When chalcopyrite ZnSiSb2 ((100) biaxial strain, ε = -0.5%) is calculated with r2SCAN meta-GGA (remark: without LO-TO splitting), the highest phonon wavenumber at q = 0 (without LO–TO splitting) is 344 cm^-1.
When hexagonal Ru5Al3 (P-6m2, hexagonal) is calculated with PET-OMAD-S (machine-learned potential) (remark: without LO-TO splitting), the highest phonon wavenumber at q = 0 (without LO–TO splitting) is 326 cm^-1.
We ran PET-MAD-S 1.6 (machine-learned potential) on CaZnSi3 (I4mm) (remark: without LO-TO splitting) and found that its highest phonon wavenumber at q = 0 (without LO–TO splitting) is 384 cm^-1.
When NbIr3 (Pm-3m) (+3% uniaxial strain along [111], other dimensions held) is calculated with PET-OMAD-S (machine-learned potential) (remark: without LO-TO splitting), the highest phonon wavenumber at q = 0 (without LO–TO splitting) is 168 cm^-1.
When Tl2BiOF5 (I4mm) is calculated with HSE06 hybrid DFT (remark: without LO-TO splitting), the highest phonon wavenumber at q = 0 (without LO–TO splitting) is 688 cm^-1.
We ran SevenNet-l3i5 (machine-learned potential) on monoclinic ordered InSb0.75P0.25 (Cm, monoclinic) (ε_[001] = -1%, uniaxial) (remark: without LO-TO splitting) and found that its highest phonon wavenumber at q = 0 (without LO–TO splitting) is 283 cm^-1.
When tetragonal TiPt5P (P4/mmm, tetragonal) (shear strain of +1.5% between the [110] and [001] directions) is calculated with MACE-MPA-0 (machine-learned potential) (remark: without LO-TO splitting), the highest phonon wavenumber at q = 0 (without LO–TO splitting) is 317 cm^-1.
We ran HISS+SOC on trigonal LaCu2InO4 (P-3m1, trigonal) ((0001) biaxial strain, ε = -3%) (remark: without LO-TO splitting) and found that its highest phonon wavenumber at q = 0 (without LO–TO splitting) is 742 cm^-1.
When tetragonal CsRbGeBr4 (I4mm, tetragonal) ((110) biaxial strain, ε = -1%) is calculated with DFT (PBEsol) (remark: without LO-TO splitting), the highest phonon wavenumber at q = 0 (without LO–TO splitting) is 134 cm^-1.
We ran r2SCAN meta-GGA on rhombohedral calcium sulfide (R3m, rhombohedral) (remark: without LO-TO splitting) and found that its highest phonon wavenumber at q = 0 (without LO–TO splitting) is 293 cm^-1. In experiments on CaS (Fm-3m), the highest zone-centre phonon is 229 cm⁻¹ (single crystal, infrared reflection).
When hexagonal AuZn5 (P-62m, hexagonal) is calculated with vdW-DF-C09 (remark: without LO-TO splitting), the highest phonon wavenumber at q = 0 (without LO–TO splitting) is 288 cm^-1.
We ran DFT (PBEsol) on orthorhombic Ga4PAs2Sb (Pmm2, orthorhombic) (remark: without LO-TO splitting) and found that its highest phonon wavenumber at q = 0 (without LO–TO splitting) is 348 cm^-1.
We ran HSE12 on trigonal Cu2ZrP2 (P-3m1, trigonal) (remark: without LO-TO splitting) and found that its highest phonon wavenumber at q = 0 (without LO–TO splitting) is 346 cm^-1.
We ran r2SCAN meta-GGA on rhombohedral ordered GeS0.4Se0.6 (R-3m, rhombohedral) (remark: without LO-TO splitting) and found that its highest phonon wavenumber at q = 0 (without LO–TO splitting) is 244 cm^-1.
We ran HSE06 hybrid DFT on tetragonal Ti4TaCo3 (P4/mmm, tetragonal) (remark: without LO-TO splitting) and found that its highest phonon wavenumber at q = 0 (without LO–TO splitting) is 325 cm^-1.
When Mg2RuGa3 (R-3m) (-3% biaxial strain in the (0001) plane) is calculated with SevenNet-l3i5 (machine-learned potential) (remark: without LO-TO splitting), the highest phonon wavenumber at q = 0 (without LO–TO splitting) is 317 cm^-1.